Computed values

crystal & space group & system & theory & remark & result & observed \\
\hline
HgMg2O3 & R-3m & - & r²SCAN+D3(BJ)-ATM & - & hole effective mass mh* harmonically averaged over directions 1.143 m_0 & - \\
iridarsenite (iridium diarsenide) & P21/c & - & GGA-PBEsol & without LO-TO splitting & highest-frequency Γ mode without LO–TO splitting 318 1/cm & - \\
AlGaIn2O6 & P-6m2 & - & PET-OMAD-S (machine-learned potential) & without LO-TO splitting & highest-frequency Γ mode without LO–TO splitting 708 1/cm & - \\
CoCu2Al3 & C2/m & - & HSEsol & doubtful: the cell and its end members may not have kept one structure & energy of mixing ΔE_mix (reference states: CoAl and CuAl, both in space group Pm-3m) 4.524 meV per atom & - \\
AgCoHf4 & P4/mmm & - & r²SCAN & - & near-Fermi-level density of states (DOS, window half-width ≈ 0.2 eV) 0.587 states/eV per atom; electron spin polarization in an energy window around EF -3.42 %; largest on-site spin moment 1.404 Bohr magnetons & - \\
CaH4Mg3P4 & P2 & - & GGA-PBEsol & - & bulk modulus B0 25 GPa & - \\
AlGa2N3Zr6 & C2/m & - & HSEsol & - & near-Fermi-level density of states (DOS, window half-width ≈ 0.4 eV) 0.292 states/eV per atom & - \\
MgPb2S4Sn & P2/m & [100] axis strained uniaxially by +2.4% & GGA-PBEsol & - & mean atomic volume 23.3 Å3/atom & - \\
GaGeNaS4 & I-4 & - & B3LYP & - & calculated bandgap 4.01 eV & - \\
As2CdK2Mg & P-4m2 & - & PBEsol+D3(BJ) & - & electron effective mass m* 0.11 m_0 & - \\
Pb3O4 & Pbam & - & GGA-PBEsol & - & mean atomic volume 16.6 Å3/atom & Pb3O4 (P42/mbc): volume = 18.20 Å³/atom (293 K, diffraction) \\
GeSiSn & C2/m & ε_biax = -0.8% in the (100) plane & PET-OMAD-S (machine-learned potential) & - & mean atomic volume 25.0 Å3/atom & - \\